In the lab, MoO3 (orthorhombic alpha-MoO3, Pnma) shows a smallest direct gap of 3.2 eV (nanostructure, diffuse reflectance spectroscopy). Calculations on α-MoO3 (r2SCAN+rVV10 optimized structure) with HSE06 with spin-orbit coupling yield a theoretical direct gap Eg^dir of 4.23 eV.

Experiment gives MgMoO4 (C2/m) a static permittivity of 7.07 (ceramic, at microwave frequency). With r2SCANh, we obtain for wolframite-type MgMoO4 in P2/c a static dielectric constant κ of 14.2.